Calculated properties

W, Ti on a lattice site (Ti(W)), substituted fraction x = 1/32 by PBE -> lattice constant a 3.182 Å, mean distance from the doped site to its 8 nearest neighbours 2.764 Å, change in volume per atom -0.096 %
MgZnO₂ (10-10) (No. 166), 5.3 Å thick by PBE -> mean distance to the nearest neighbour 1.928 Å, distance between the film's outermost nuclei 5.808 Å, shortest distance between two atoms 1.769 Å
fcc Sn by PET-OMAD-S (machine-learned potential) -> volume 26.3 Å³/atom [measured: Sn (I41/amd): volume 27.05 Å³/atom (diffraction)]
rock-salt NbC (001) (No. 225), 4.5 Å thick by PBE -> theoretical band gap 0.00 eV [measured: bulk NbC (Fm-3m): band gap 0 eV (a metal, no gap)]
rock-salt ScBi (Fm-3m), (001) surface, 14.9 Å film by vdW-DF-cx -> surface energy 0.70 J/m2
rock-salt TaC (Fm-3m), (001) surface, 11.1 Å film by revPBE -> density of states within about 0.2 eV of the Fermi level 0.315 states/eV per atom
GeSb2Se2Te2 (R3m) by LDA -> lowest optical phonon at the zone centre (negative if imaginary) 46.81 cm⁻¹
NiAs-type NiBi (11-20) (No. 194), 4.1 Å thick by PBEsol -> work function 3.89 eV
CaNi₂O₄ (No. 15), neutral Ca vacancy (V(Ca)), cell size N_atoms = 28 by PBEsol -> theoretical gap between filled and empty levels 0.000 eV
InAl₂GaP₄ (No. 8) by PBE -> mean distance from Ga to its 4 nearest neighbours 2.412 Å, mean distance from Al to its 4 nearest neighbours 2.397 Å
Ba2ZrSnO6 (P4/mmm), Sr substituting for Ba, 1 in 6 by PBEsol -> substitution energy 0.25 eV
orthorhombic OsB2 (Pmmn), (100) surface, 8.6 Å film by r2SCAN+rVV10 (remark: doubtful: it includes the strain energy of another functional's geometry) -> surface energy 2.88 J/m2
MoSTe (No. 8), freestanding sheet, 1-layer by PBE+D3(BJ) -> theoretical band gap 1.33 eV
YHg (110) (No. 221), 7.8 Å thick by r2SCAN -> mean distance to the nearest neighbour 3.180 Å, distance between the film's outermost nuclei 5.216 Å, shortest distance between two atoms 3.160 Å
RhGe (100) (No. 62), 8.5 Å thick by r2SCAN -> density of states within about 0.2 eV of the Fermi level 0.617 states/eV per atom
Cd₅HgS₆ (010) (No. 8), 6.3 Å thick by PBE -> ionization potential 5.78 eV
Co₃NiGeSi₃ (No. 146), neutral Si vacancy (V(Si)), 32-atom supercell, referenced to the pure elements by SevenNet-l3i5 (machine-learned potential) -> formation energy 1.03 eV
Pb₃SeTe₂ (001) (No. 71), 6.7 Å thick by PBE (remark: doubtful: it includes the strain energy of another functional's geometry) -> surface energy 0.44 J/m2
BiSbTe₃ (No. 10), freestanding sheet, 2 monolayers by HSE06@PBE -> electron affinity 4.21 eV
MnPtS₄, freestanding sheet by WC -> ionization potential 6.19 eV
B3 AgBr by PBE -> birefringence (extraordinary less ordinary index) 0.000
Al₃InP₂Sb₂ (No. 8) by PET-MAD-S 1.6 (machine-learned potential) -> longitudinal speed of sound in a polycrystal 5.069 km/s, transverse speed of sound in a polycrystal 2.827 km/s, elastic Debye temperature 316.5 K
As₂S₃ (No. 2), freestanding sheet, 1-layer by LDA -> electron affinity 3.47 eV
CaGa3Si (I4mm) by PBE+D3 -> density of states within about 0.2 eV of the Fermi level 0.273 states/eV per atom